DFT results

crystal	space group	system	theory	atomic volume [A^3/atom]	observed
Ag2Cu(NO3)4	P-1	-	r2SCAN	13	-
Ca2GeO4	Pnma	-	r2SCAN	14	volume 14.46 Å³/atom (295 K, diffraction)
BaCoGe	P4/nmm	-	r2SCAN+rVV10	28	-
W(Te1−xSex)2 (x = 0.6335)	P63/mmc, no. 194	random-alloy phase	r2SCAN+rVV10	23	-
tetragonal Mg8Ga	I4/mmm, no. 139	-	r2SCAN	22	-
Cu1−xAlx (x = 0.746)	Fm-3m, no. 225	random-alloy phase	r2SCAN	15	-
TiHfCu	I4/mmm, no. 139	random-alloy phase	r2SCAN	17	-
CuAu-type copper indium sulfide	-	-	r2SCAN	21	CuInS2 (I-42d): volume 21.20 Å³/atom (diffraction)
ZnSnxSi1−xAs2 (x = 0.5)	I-42d, no. 122	random-alloy phase	r2SCAN+rVV10	23	-
C10H16Cl4CuN2	P1	-	r2SCAN+rVV10	11	-
tetragonal Sr2ZnN2	I4/mmm, no. 139	-	r2SCAN	19	volume 19.24 Å³/atom (diffraction)
LaCuxGa1−xO3 (x = 0.625)	R-3c, no. 167	random-alloy phase	r2SCAN	12	-